r2SCAN meta-GGA gives Ta₃V₃C (#227) an αV/3 at room temperature (r2SCAN, full QHA) of 4.8 ppm/K, a percentage of the positive CTE contribution offset by negative-Grüneisen modes at room temperature (r2SCAN) of 0.00 % and a thermal mismatch stress per kelvin on silicon (r2SCAN thermal expansion) of 0.81 MPa/K.

r2SCAN meta-GGA predicts that MgMn4S5 (I4/mmm) has an αV/3 at room temperature (r2SCAN, full QHA) of 16.7 ppm/K, a percentage of the positive CTE contribution offset by negative-Grüneisen modes at room temperature (r2SCAN) of 0.00 % and an absolute deviation of the average CLTE at room temperature from 17 × 10⁻⁶/K, calculated with r²SCAN of 1.5 ppm/K.

r2SCAN meta-GGA gives Ti₆PdAs (#200) an αV/3 at room temperature (r2SCAN, full QHA) of 10.1 ppm/K and a percentage of the positive CTE contribution offset by negative-Grüneisen modes at room temperature (r2SCAN) of 0.00 %.

r2SCAN meta-GGA predicts that calcium zirconium borate (#148) has an αV/3 at room temperature (r2SCAN, full QHA) of 6.0 ppm/K, a percentage of the positive CTE contribution offset by negative-Grüneisen modes at room temperature (r2SCAN) of 7 %, a min. directional CLTE (r2SCAN, 300 K) of 1.8 ppm/K, a largest principal thermal expansion coefficient at room temperature calculated with r2SCAN of 14.0 ppm/K, a range of linear CTE across the three axes (r2SCAN, 300 K) of 12.2 ppm/K and a lowest axial thermal expansivity at room temperature from DFT with the r2SCAN functional of 1.8 ppm/K.

r2SCAN+rVV10 predicts that InAl2BiSb2 (I-4m2) has an αV/3 at room temperature (r2SCAN, full QHA) of 4.9 ppm/K and a percentage of the positive CTE contribution offset by negative-Grüneisen modes at room temperature (r2SCAN) of 31 %.

r2SCAN meta-GGA gives TiTaCoNi (#216) an αV/3 at room temperature (r2SCAN, full QHA) of 5.7 ppm/K, a percentage of the positive CTE contribution offset by negative-Grüneisen modes at room temperature (r2SCAN) of 14 % and a r2SCAN-estimated thermal pressure coefficient αK_T at high temperature of 3.19 MPa/K.

r2SCAN meta-GGA gives BeO (F-43m) an αV/3 at room temperature (r2SCAN, full QHA) of 4.8 ppm/K and a percentage of the positive CTE contribution offset by negative-Grüneisen modes at room temperature (r2SCAN) of 0.00 %. Measurements on BeO (wurtzite, P63mc) find a linear thermal expansion coefficient of 9 10⁻⁶/K (ceramic).

r2SCAN meta-GGA predicts that Eu2Cu9In8 (R-3m) has an αV/3 at room temperature (r2SCAN, full QHA) of 23.4 ppm/K, a percentage of the positive CTE contribution offset by negative-Grüneisen modes at room temperature (r2SCAN) of 0.00 % and a Young's modulus times the square of the r2SCAN mean linear thermal expansion coefficient at room temperature of 44.4 J/(m³ K²).

r2SCAN meta-GGA predicts that HfCu₃ (#59) has an αV/3 at room temperature (r2SCAN, full QHA) of 13.1 ppm/K, a percentage of the positive CTE contribution offset by negative-Grüneisen modes at room temperature (r2SCAN) of 0.00 % and a thermal mismatch stress per kelvin on silicon (r2SCAN thermal expansion) of 1.85 MPa/K.

r2SCAN meta-GGA predicts that DyMg₃ (#225) has an αV/3 at room temperature (r2SCAN, full QHA) of 18.2 ppm/K, a percentage of the positive CTE contribution offset by negative-Grüneisen modes at room temperature (r2SCAN) of 0.00 % and a Young's modulus times the square of the r2SCAN mean linear thermal expansion coefficient at room temperature of 21.1 J/(m³ K²).

r2SCAN meta-GGA predicts that Li₃Ag₂F₄ (#164) has an αV/3 at room temperature (r2SCAN, full QHA) of 39.4 ppm/K, a percentage of the positive CTE contribution offset by negative-Grüneisen modes at room temperature (r2SCAN) of 0.00 % and a Young's modulus times the square of the r2SCAN mean linear thermal expansion coefficient at room temperature of 87.2 J/(m³ K²).

r2SCAN meta-GGA predicts that cobalt(II) telluride (#194) has an αV/3 at room temperature (r2SCAN, full QHA) of 19.3 ppm/K, a percentage of the positive CTE contribution offset by negative-Grüneisen modes at room temperature (r2SCAN) of 0.00 % and an absolute deviation of the average CLTE at room temperature from 21 × 10⁻⁶/K, calculated with r²SCAN of 3.6 ppm/K.

r2SCAN meta-GGA gives zircon-type yttrium arsenate (#141) an αV/3 at room temperature (r2SCAN, full QHA) of 3.9 ppm/K, a percentage of the positive CTE contribution offset by negative-Grüneisen modes at room temperature (r2SCAN) of 17 % and a ratio of lattice thermal conductivity to coefficient of linear thermal expansion at room temperature (r2SCAN) of 3.54 MW/m.

r2SCAN meta-GGA gives CrNi (#123) an αV/3 at room temperature (r2SCAN, full QHA) of 12.4 ppm/K and a percentage of the positive CTE contribution offset by negative-Grüneisen modes at room temperature (r2SCAN) of 0.00 %.

r2SCAN meta-GGA predicts that CaHf(BO₃)₂ (#148) has an αV/3 at room temperature (r2SCAN, full QHA) of 6.0 ppm/K, a percentage of the positive CTE contribution offset by negative-Grüneisen modes at room temperature (r2SCAN) of 5 %, a min. directional CLTE (r2SCAN, 300 K) of 2.1 ppm/K, a largest principal thermal expansion coefficient at room temperature calculated with r2SCAN of 13.3 ppm/K, a range of linear CTE across the three axes (r2SCAN, 300 K) of 11.1 ppm/K and a lowest axial thermal expansivity at room temperature from DFT with the r2SCAN functional of 2.1 ppm/K.

r2SCAN meta-GGA predicts that BeB₂O₄ (#148) has an αV/3 at room temperature (r2SCAN, full QHA) of 2.8 ppm/K and a percentage of the positive CTE contribution offset by negative-Grüneisen modes at room temperature (r2SCAN) of 0.00 %.

r2SCAN meta-GGA gives ScAg4 (I4/m) an αV/3 at room temperature (r2SCAN, full QHA) of 18.8 ppm/K, a percentage of the positive CTE contribution offset by negative-Grüneisen modes at room temperature (r2SCAN) of 0.00 % and an absolute deviation of the average CLTE at room temperature from 21 × 10⁻⁶/K, calculated with r²SCAN of 4.3 ppm/K.

r2SCAN meta-GGA predicts that Be₄SiO₆ (#21) has an αV/3 at room temperature (r2SCAN, full QHA) of 4.8 ppm/K, a percentage of the positive CTE contribution offset by negative-Grüneisen modes at room temperature (r2SCAN) of 0.00 % and a ratio of lattice thermal conductivity to coefficient of linear thermal expansion at room temperature (r2SCAN) of 18.78 MW/m.

r2SCAN meta-GGA predicts that ScIr₃Si₇ (#167) has an αV/3 at room temperature (r2SCAN, full QHA) of 6.9 ppm/K and a percentage of the positive CTE contribution offset by negative-Grüneisen modes at room temperature (r2SCAN) of 0.00 %.

r2SCAN+rVV10 gives wurtzite aluminum antimonide (#186) an αV/3 at room temperature (r2SCAN, full QHA) of 4.3 ppm/K and a percentage of the positive CTE contribution offset by negative-Grüneisen modes at room temperature (r2SCAN+vdW) of 30 %. As measured, AlSb (F-43m) has a linear thermal expansion coefficient of 4.2 10⁻⁶/K (300 K).

r2SCAN meta-GGA predicts that zinc silicate (#122) has an αV/3 at room temperature (r2SCAN, full QHA) of 2.3 ppm/K, a percentage of the positive CTE contribution offset by negative-Grüneisen modes at room temperature (r2SCAN) of 38 % and a ratio of lattice thermal conductivity to coefficient of linear thermal expansion at room temperature (r2SCAN) of 4.64 MW/m. Experimentally, Zn2SiO4 (phase not stated) has a linear thermal expansion coefficient of 0.8 10⁻⁶/K (ceramic, 298 to 373 K, about 95% pure, balance glass).

r2SCAN meta-GGA gives calcium peroxide (#15) an αV/3 at room temperature (r2SCAN, full QHA) of 12.9 ppm/K, a percentage of the positive CTE contribution offset by negative-Grüneisen modes at room temperature (r2SCAN) of 0.00 % and an absolute deviation of the average CLTE at room temperature from 17 × 10⁻⁶/K, calculated with r²SCAN of 4.8 ppm/K.

r2SCAN meta-GGA predicts that 2H-CuAlO2 (P63/mmc) has an αV/3 at room temperature (r2SCAN, full QHA) of 6.6 ppm/K, a percentage of the positive CTE contribution offset by negative-Grüneisen modes at room temperature (r2SCAN) of 0.00 % and a ratio of lattice thermal conductivity to coefficient of linear thermal expansion at room temperature (r2SCAN) of 9.93 MW/m. In the lab, CuAlO2 (delafossite, R-3m) shows a linear thermal expansion coefficient of 4.1 10⁻⁶/K (along c, 298 to 1273 K).

r2SCAN meta-GGA gives aluminum arsenate (#65) an αV/3 at room temperature (r2SCAN, full QHA) of 6.2 ppm/K, a percentage of the positive CTE contribution offset by negative-Grüneisen modes at room temperature (r2SCAN) of 0.00 % and a ratio of lattice thermal conductivity to coefficient of linear thermal expansion at room temperature (r2SCAN) of 8.21 MW/m.

r2SCAN meta-GGA gives BaLaOF₃ (#129) an αV/3 at room temperature (r2SCAN, full QHA) of 17.5 ppm/K, a percentage of the positive CTE contribution offset by negative-Grüneisen modes at room temperature (r2SCAN) of 0.00 % and an absolute deviation of the average CLTE at room temperature from 17 × 10⁻⁶/K, calculated with r²SCAN of 1.1 ppm/K.

r2SCAN meta-GGA predicts that hexagonal tungsten disilicide (#180) has an αV/3 at room temperature (r2SCAN, full QHA) of 7.5 ppm/K and a percentage of the positive CTE contribution offset by negative-Grüneisen modes at room temperature (r2SCAN) of 0.00 %. Experiment gives WSi2 (I4/mmm) a linear thermal expansion coefficient of 7.79 10⁻⁶/K (298 to 773 K).

r2SCAN meta-GGA predicts that CaB₂C₁₄ (#42) has an αV/3 at room temperature (r2SCAN, full QHA) of 3.1 ppm/K and a percentage of the positive CTE contribution offset by negative-Grüneisen modes at room temperature (r2SCAN) of 30 %.

r2SCAN meta-GGA predicts that beryllium silicon nitride (#115) has an αV/3 at room temperature (r2SCAN, full QHA) of 3.1 ppm/K, a percentage of the positive CTE contribution offset by negative-Grüneisen modes at room temperature (r2SCAN) of 0.00 %, a min. directional CLTE (r2SCAN, 300 K) of 2.7 ppm/K and a largest principal thermal expansion coefficient at room temperature calculated with r2SCAN of 3.9 ppm/K.

r2SCAN meta-GGA predicts that SrCu4Zn2 (P21/c) has an αV/3 at room temperature (r2SCAN, full QHA) of 23.0 ppm/K and a percentage of the positive CTE contribution offset by negative-Grüneisen modes at room temperature (r2SCAN) of 0.00 %.

r2SCAN meta-GGA predicts that Sr₄Re₆O₁₉ (#197) has an αV/3 at room temperature (r2SCAN, full QHA) of 4.9 ppm/K, a percentage of the positive CTE contribution offset by negative-Grüneisen modes at room temperature (r2SCAN) of 3 % and a r2SCAN-estimated thermal pressure coefficient αK_T at high temperature of 2.36 MPa/K.

r2SCAN meta-GGA gives spinel MgRh₂O₄ (#227) an αV/3 at room temperature (r2SCAN, full QHA) of 4.6 ppm/K, a percentage of the positive CTE contribution offset by negative-Grüneisen modes at room temperature (r2SCAN) of 7 % and a ratio of lattice thermal conductivity to coefficient of linear thermal expansion at room temperature (r2SCAN) of 12.19 MW/m.

r2SCAN meta-GGA predicts that LaPd₃Se₄ (#223) has an αV/3 at room temperature (r2SCAN, full QHA) of 8.8 ppm/K, a percentage of the positive CTE contribution offset by negative-Grüneisen modes at room temperature (r2SCAN) of 7 % and a r2SCAN-estimated thermal pressure coefficient αK_T at high temperature of 2.34 MPa/K.